Simulation summary

Compound	Symmetry	Case	Functional	Volume per atom [Å³/atom]	lab value
TiNbV2N4	P4/mmm	-	GGA-PBEsol	9.3	-
La2Co2Si	R-3m	-	GGA-PBEsol	22.6	-
orthorhombic yttrium niobium oxide (Y3NbO7)	Cmcm	-	GGA-PBEsol	12.8	-
cubic Mo-Ru-Zn compound MoRu2Zn	Fm-3m	-	r²SCAN	14.0	-
rock-salt aluminum nitride	-	+0.75% [001] uniaxial strain	CHGNet 0.3.0+D3(BJ) (machine-learned potential)	8.2	unstrained AlN (P63mc): volume 10.43 Å³/atom (diffraction)
tetragonal europium cobalt germanide (EuCoGe3)	I4mm	-	GGA-PBEsol	17.6	-
KLaHf2O6	Amm2	-	TPSS	13.9	-
tetragonal barium chromium sulfide (BaCrS2)	P4/nmm	biaxially strained by +1.5% in the (001) plane	GGA-PBEsol	23.5	-